First-principles data

PBE+D3(BJ) predicts that In2SbBi in No. 99 has an atomic volume of 28.5 Å^3/atom.
PBE predicts that AuCo4GaS8 in No. 216 has an atomic volume of 16.3 Å^3/atom.
PET-OMat-S (machine-learned potential) predicts that ordered Hg0.25Zn0.75S in No. 156 (-0.75% biaxial strain in the (0001) plane) has an atomic volume of 21.5 Å^3/atom.
GFN1-xTB (tight binding) predicts that Co2NiSi6 in No. 164 has an atomic volume of 14.0 Å^3/atom.
PBE predicts that Al3P2As in No. 156 has an atomic volume of 21.8 Å^3/atom.
PET-OMat-S+D3(BJ) (machine-learned potential) gives ZnGeCSe in No. 24 an atomic volume of 16.8 Å^3/atom.
PET-OMAD-S (machine-learned potential) gives ScInAlN3 in P-3m1 (P-3m1 order with 33% unlike pairs) an atomic volume of 10.7 Å^3/atom.
Measurements on unstrained LaFe4P12 (Im-3) find a volume of 14.13 Å³/atom (diffraction). PET-OMAD-S (machine-learned potential) gives filled skutterudite LaFe4P12 (-2.4% uniaxial strain along [111]) an atomic volume of 13.5 Å^3/atom.
As measured, MgSiO3 (Pbca) at ambient pressure has a volume of 10.42 Å³/atom (diffraction). PBE predicts that MgSiO3 in No. 31 (at 2 GPa) has an atomic volume of 13.6 Å^3/atom.
PET-MAD-S 1.6 (machine-learned potential) predicts that HfZrTi2O8 in No. 21 (+1.5% biaxial strain in the (001) plane) has an atomic volume of 12.9 Å^3/atom.
PBE+D3(BJ) predicts that SnZrS2Se2 in No. 164 has an atomic volume of 23.3 Å^3/atom.
MACE-MPA-0 (machine-learned potential) predicts that LaB12Pb in No. 123 has an atomic volume of 10.5 Å^3/atom.